Compound; Space group; System; Theory; Remark; Result; experimental value
NaSr2LaTe4; P2/m; -; PET-OMAD-S (machine-learned potential); -; compression modulus 33 GPa; -
Ag2CdPbO4; I-42m; -; SevenNet-0 (machine-learned potential); -; softest optical mode frequency at q = 0 (negative if unstable) 40.45 cm-1; -
AgInSe2; R-3m; -1.5% biaxial strain in the (11-20) plane; r²SCAN; -; "lattice parameter a 3.933 Å; c lattice constant 19.60 Å; ρ 7.122 g cm⁻³; average nearest-neighbor distance 2.764 Å; minimum first-shell distance around Se 2.744 Å; longest Se bond length in the first coordination shell 2.856 Å"; "AgInSe2 (α-NaFeO2 type, R-3m): a = 3.947, c = 19.884 Å (300 K, metastable high-pressure phase at 1 bar); unstrained AgInSe2 (chalcopyrite, I-42d): density 5.81 g/cm³ (X-ray)"
Rb2KAu3Bi2; R-3m; at 3 GPa; HSE; without LO-TO splitting; ω_max(Γ) 168 cm-1; -
FeNbO4; Pnc2; -; SevenNet-0 (machine-learned potential); "not the ground state; without LO-TO splitting"; ω_max(Γ) 799 cm-1; FeNbO4 (monoclinic, ordered wolframite type, P2/c): highest zone-centre phonon 818 cm⁻¹ (powder, Raman)
Lu2IClBr4; P1; -; rVV10; -; volume per atom 34.1 A^3/atom; -
NbNi4; I4/m; on the lattice of NbPt4; r²SCAN; without LO-TO splitting; ω_max(Γ) 118 cm-1; -
Sc2HfAlC; P4/mmm; -; MACE-MPA-0 (machine-learned potential); -; "elastic stiffness coefficient c44 91.57 GPa; Hill-averaged Poisson ratio 0.194; longitudinal sound speed in the polycrystalline material 6.364 km/s; shear sound speed (polycrystalline) 3.922 km/s; Debye temperature (elastic) 492.6 K"; -
AgInTe2; R3m; -; revTPSS; -; "N(E) within ~0.2 eV of E_F 0.160 states/eV per atom; mean magnitude of the group velocity on the Fermi surface 3.332 10⁵ m/s"; -
Fr2Li2Hg2Te3Se; C2; -; r²SCAN; -; "average bond length from Se to its 4 closest atoms 2.703 Å; average bond length from Te to its 4 closest atoms 2.883 Å"; -
W2V3C5; P-6m2; -; DFT-LDA; -; N(E) within ~0.2 eV of E_F 0.686 states/eV per atom; -
InAl2BAs4; P3m1; -; MACE-MPA-0 (machine-learned potential); without LO-TO splitting; ω_max(Γ) 432 cm-1; -
MgAl4As4Se; R3m; -; optB88-vdW; doubtful: it includes the strain energy of another functional's geometry; heat of formation -0.71 eV per atom; -
NbNi6Si; P-6m2; -; GGA-PBEsol; -; room-temperature resistivity 18.6 μΩ·cm; -
BaSrHfPtO6; Cm; -; GGA-PBEsol; doubtful; CBM effective mass 0.46 m_e; -
B12SiC; R3m; -; r²SCAN; -; "ρ 2.517 g cm⁻³; average nearest-neighbor distance 1.701 Å; lattice parameter a 5.666 Å; c lattice constant 12.09 Å; average bond length from C to its 3 closest atoms 1.625 Å; average bond length from Si to its 3 closest atoms 1.975 Å"; -
Mg5CdSe6; P31m; -; GGA-PBEsol; -; heat of formation -1.11 eV per atom; -
ZrNb; Pm-3m; -; r²SCAN; -; "N(E) within ~0.2 eV of E_F 1.886 states/eV per atom; mean magnitude of the group velocity on the Fermi surface 4.295 10⁵ m/s"; -
ordered Mg0.5Hg0.5O; R-3m; +1.2% uniaxial strain along [0001]; r²SCAN; doubtful: two programs disagree under PBEsol; minimum first-shell distance around O 2.007 Å; -
NbGe; P2_13; -; GGA-PBEsol; -; room-temperature resistivity 31.5 μΩ·cm; -
TiGe3Te8; P2; -; MACE-MPA-0 (machine-learned potential); -; compression modulus 32 GPa; -
NaAg3ZrSe4; P-43m; +2% biaxial strain in the (111) plane, other dimensions held; GGA-PBEsol; -; "softest optical mode frequency at q = 0 (negative if unstable) 41.95 cm-1; average electronic part of the relative permittivity 5.820; mean long-wavelength refractive index 2.413"; -
BaVNiSb2; I-4m2; -; GGA-PBEsol; -; "N(E) within ~0.4 eV of E_F 0.678 states/eV per atom; spin polarization near the Fermi level 37.12 %; largest atomic spin magnetic moment 1.352 Bohr magnetons"; -
CsK2Au3Br6; C2/m; -; DFT-LDA; doubtful: it includes the strain energy of another functional's geometry; alloy formation enthalpy from the R-3m parent compounds KAuBr2 and CsAuBr2 1.721 meV atom⁻¹; -
zircon-type LaVO4; -; -; r²SCAN; without LO-TO splitting; ω_max(Γ) 884 cm-1; LaVO4 (monazite, P21/c): highest zone-centre phonon 881 cm⁻¹ (infrared)
ordered W0.75Mo0.25; Pm-3n; -; HSE12s; -; calculated VBM–CBM gap 0.00 eV; -
ZrAuCuAl; F-43m; -; GGA-PBEsol; without LO-TO splitting; ω_max(Γ) 228 cm-1; -
Ag2HgGeS4; I-4; -; GGA-PBEsol; -; "elastic stiffness coefficient c13 58.40 GPa; elastic stiffness coefficient c33 76.71 GPa; elastic stiffness coefficient c44 22.37 GPa; Hill-averaged Poisson ratio 0.383; longitudinal sound speed in the polycrystalline material 3.913 km/s; shear sound speed (polycrystalline) 1.706 km/s"; -
TiO2; Pna2_1; +1% uniaxial strain along [010]; r²SCAN; -; "softest optical mode frequency at q = 0 (negative if unstable) 22.02 cm-1; average electronic part of the relative permittivity 2.986; mean long-wavelength refractive index 1.728"; "unstrained TiO2 (P42/mnm): electronic permittivity 6.34 (average over crystal directions); unstrained TiO2 (phase not stated): refractive index 2.58"
Zr6CN5; P-3m1; on the lattice of Ti6CN5; r²SCAN; -; N(E) within ~0.4 eV of E_F 0.236 states/eV per atom; -
BaB2HfO6; R-3c; -; GGA-PBEsol; -; CBM effective mass 1.11 m_e; -
A15 Cr3Pt; -; at 1.5 GPa; GGA-PBEsol; -; volume per atom 12.2 A^3/atom; Cr3Pt (Pm-3n) at ambient pressure: volume 13.08 Å³/atom (diffraction)